selenium (space group P3<sub>1</sub>21), ε<sub>biax</sub> = +3% in the (0001) plane, all other strains zero by PET-OMat-S+D3(BJ) (machine-learned potential) -> E(ε) − E(0) 5.671 meV/atom, average in-plane normal stress (+ tensile, − compressive) 1.069 GPa
ordered InCl<sub>0.5</sub>I<sub>0.5</sub> (space group P4/mmm) by MACE-MPA-0 (machine-learned potential) -> volume per atom 39.6 Å³ per atom
ordered Cd<sub>0.5</sub>Zn<sub>0.5</sub>In<sub>2</sub>O<sub>4</sub> (space group F-43m), -0.75% axial strain in the [001] direction by DFT-PBE -> effective mass of electrons 0.16 m₀
Cd<sub>2</sub>HgH<sub>6</sub> (space group Immm) by DFT (LDA) -> volume per atom 11.1 Å³ per atom
NbGeC<sub>2</sub> (space group P3m1) by DFT (LDA) -> density of states within about 0.4 eV of the Fermi energy 0.226 states/eV per atom
fluorite PrO<sub>2</sub> (space group Fm-3m), under an applied pressure of 4 GPa by HSEsol -> theoretical band-gap energy 0.00 eV; vs measured: PrO2 (fluorite, Fm-3m) at ambient pressure: band gap 2.0 eV (powder, diffuse reflectance)
Pt<sub>3</sub>PdSi<sub>4</sub> (space group Pm) by WC (remark: doubtful: it includes the strain energy of another functional's geometry) -> enthalpy of formation -0.68 eV atom⁻¹
Mn6NaZnN2 (space group P4/mmm) by SevenNet-0 (machine-learned potential) -> volume per atom 12.4 Å³ per atom